Computed values

r2SCAN+D3(BJ)-ATM+SOC gives Sn3S3Se2Te (R3) a directional harmonic mean hole mass ⟨1/m$_h$*⟩⁻¹ of 0.468 m₀.

HSE06 gives CaLaNi$_2$Si$_4$ (Amm2) (biaxially strained by +3% in the (100) plane) a computed E$_g$ of 0.00 eV.

PBEsol gives BaTl$_2$As$_2$ (R$\bar{3}$m) a D(E) averaged from about 0.2 eV below to about 0.2 eV above E$_F$ of 0.045 states/eV per atom.

PBEsol gives Mo$_2$PtRh (I4/mmm) (remark: without LO-TO splitting) a highest optical phonon frequency at Γ of 221 cm-1.

HSE06 predicts that CsIrTe$_2$ (P$\bar{3}$m1) has a formation enthalpy of -0.68 eV/atom.

GAM predicts that LaAg$_2$Zn$_2$ (Fmmm) (remark: doubtful: it relaxed to a cell whose proportions differ from the given one's by over 8%) has a D(E) averaged from about 0.4 eV below to about 0.4 eV above E$_F$ of 0.890 states/eV per atom.

HSE06 gives LuPd (Cmcm) a volume of 21.2 Å3/atom. Experiment gives LuPd (Pm-3m) a volume of 19.91 Å³/atom (diffraction).

LDA predicts that MgCd$_2$HgSSe$_3$ (Pm) has a conduction-band effective mass of 0.07 m₀.

revM06 gives n = 2 Ruddlesden–Popper Sr$_3$Ti$_2$O$_7$ a computed E$_g$ of 5.48 eV. In experiments on it, the band gap is 3.2 eV (layered perovskite).

rSCAN predicts that HgCd3Te4 (Amm2) has a computed E$_g$ of 0.62 eV. Experimentally, Cd0.75Hg0.25Te (alloy, F-43m) has an optical gap of 1.15 eV (film, electrodeposited as x = 0.72, annealed at 300 C with Hg loss, optical absorption).

MGGAC gives NaRbTeSe (P3m1) a computed E$_g$ of 1.06 eV.

PBEsol gives CsK$_4$H$_5$ (C2/m) (biaxially strained by -0.5% in the (001) plane) a static ε$_r$ of 9.3.

optB86b-vdW predicts that MnP-type nickel monosilicide (Pnma) has a volume of 12.1 Å3/atom. In experiments on it, the volume is 12.15 Å³/atom (diffraction).

r2SCAN predicts that Nb$_2$WTaC$_4$ (Cm) has an avg. NN distance at the Ta site (6 neighbors) of 2.254 angstrom.

LDA predicts that PdNiIn2 (Fm-3m) has a D(E) averaged from about 0.2 eV below to about 0.2 eV above E$_F$ of 0.374 states/eV per atom and an average band velocity magnitude at E$_F$ of 9.140 10⁵ m/s.

r2SCAN gives cesium hexafluoroosmate(V) (R$\bar{3}$) a computed E$_g$ of 2.14 eV.

r2SCAN gives InSc (P4/mmm) a 300 K lattice-scattering resistivity in the basal plane of 21.92 μΩ·cm, a c-axis ρ$_e$-ph at 300 K of 17.24 μΩ·cm, a λ$_{ep}$ of 0.184 and an electronic mean free path at T = 300 K of 8.500 nm.

HISS predicts that V2MoCo9 (P-3m1) has a D(E) averaged from about 0.4 eV below to about 0.4 eV above E$_F$ of 0.343 states/eV per atom.

HISS predicts that In$_4$GaN$_5$ (Immm) has a computed E$_g$ of 1.81 eV. In experiments on Ga0.2In0.8N (alloy, P63mc), the band gap is 0.98 eV (film, 10 K, photoluminescence).

r2SCAN gives Ba4Pt2ZnCuSb4 (Imm2) a cell length a of 4.625 angstrom, a b-axis lattice constant of 19.57 angstrom, a lattice parameter c of 7.978 angstrom, a ρ$_{calc}$ of 7.154 g cm⁻³, a mean nearest-neighbour (NN) spacing of 2.929 angstrom and a minimum first-shell coordination distance d$_{min}$ of Sb of 2.626 angstrom.

HSE06 gives potassium niobate (P4mm) (+1% uniaxial strain parallel to [001]) a computed E$_g$ of 2.97 eV.

TM predicts that AgZr (P$\bar{3}$m1) (remark: doubtful) has an average band velocity magnitude at E$_F$ of 2.879 10⁵ m/s.

r2SCAN+rVV10 predicts that Zr$_3$AgZn$_2$ (P4/mmm) has a formation enthalpy of -0.21 eV/atom.

r2SCAN gives ZrSiC2 (P63mc) (remark: doubtful: two programs disagree under PBEsol) a lattice parameter c of 10.86 angstrom.